Computed values

orthorhombic InVO4 by BLYP → lattice constant a 5.832 Å, lattice constant b 8.827 Å, lattice constant c 6.828 Å [experiment: a = 5.758, b = 8.53, c = 6.587 Å (powder X-ray diffraction, on the paper's own axes)]
β-FeSO4 by MS2 (remark: in its own antiferromagnetic order) → net moment 0.00 μB per atom
PbB4O7 (Pmn21, no. 31) by optB86b-vdW → volume 8.6 Å³ per atom [experiment: volume = 8.58 Å³/atom (293 K, diffraction)]
1T-VSe2 (P-3m1) by LAK (remark: the same as without the splitting, since it is a metal in LAK) → highest phonon at Γ with LO-TO splitting 292 cm⁻¹
layered LiCoO2 (R-3m) by DFT (LDA) (remark: the highest of several in any direction) → LO phonon at Γ 644 cm⁻¹
orthorhombic ZnGeN2 (Pna21, no. 33) by DFT (r2SCAN) → volume 11.4 Å³ per atom [experiment: volume = 11.40 Å³/atom (diffraction)]
rhombohedral perovskite PrAlO3 by revTPSS → energy of formation -3.35 eV per atom
cubic perovskite KMnF3 (Pm-3m, no. 221) by DFT (r2SCAN) → energy of formation -3.01 eV per atom